Computed values

Crystal, Symmetry, Case, Theory, Remark, Result, experiment
SrMgBiH (strontium magnesium bismuth hydride), P4/nmm, -, vdW-DF3-opt1, -, mean atomic volume 23.2 Å^3/atom, -
BaAlGaSe4 (barium aluminum gallium selenide), Ama2, -, PBEsol, without LO-TO splitting, highest Γ-point phonon frequency 384 cm-1, -
Sr2AgP (strontium silver phosphide), R-3m, -, PBEsol, -, stiffness matrix element C33 33.02 GPa; stiffness matrix element C44 20.10 GPa; VRH Poisson's ratio 0.264; longitudinal wave speed cL in a polycrystal 3.512 km/s; polycrystalline shear wave velocity 1.990 km/s; Debye temperature (elastic) 208.2 K, -
Sr3TiSn2O9, P-3m1, -, PBEsol, -, effective mass of electrons 0.52 m_e, -
epsilon-TaN, P-62m, at 2 GPa, HSE06, -, softest optical mode frequency at q = 0 (negative if unstable) 154.8 cm-1, -
ZnAlAsSe, R3m, -, MVS, -, harmonic average of the effective mass of holes over crystal directions 0.336 m_e, -
V3Pd2 intermetallic, I4/mmm, -, PBEsol, without LO-TO splitting, highest Γ-point phonon frequency 328 cm-1, -
Ru2GaAl, Fm-3m, on the lattice of Co2GaAl, PBEsol, without LO-TO splitting, highest Γ-point phonon frequency 423 cm-1, -
SrCaMgBiSb, Cmc21, -, PBEsol, -, compression modulus 36 GPa, -
RbKSe (rubidium potassium selenide), F-43m, -, PBEsol, -, calculated smallest direct gap 2.199 eV, -
BeZnS2, R3m, +1.6% biaxial strain in the (0001) plane, PBEsol, -, mean atomic volume 17.0 Å^3/atom, -
RbRhS2 (rubidium rhodium sulfide), R3m, -, PBEsol, doubtful, total (electronic + ionic) dielectric constant 12.0, -
LuInW2O8 (lutetium indium tungsten oxide), P-3m1, -, PET-MAD-S 1.6 (machine-learned potential), -, GH 13.90 GPa; VRH-averaged elastic modulus E 36.42 GPa; stiffness matrix element C11 70.65 GPa; stiffness matrix element C12 35.01 GPa; stiffness matrix element C13 16.47 GPa; stiffness matrix element C33 36.08 GPa, -
RbTlO (rubidium thallium oxide), R3m, -, HSE12s+SOC, -, compression modulus 29 GPa, -
HgTe (mercury telluride), F-43m, at 6 GPa, Stillinger-Weber (force field), -, mean atomic volume 29.9 Å^3/atom, HgTe (F-43m) at ambient pressure: volume 33.85 Å³/atom (diffraction)
CuHg2GaSe4 (copper mercury gallium selenide), I-4, -, AM05, -, compression modulus 57 GPa, -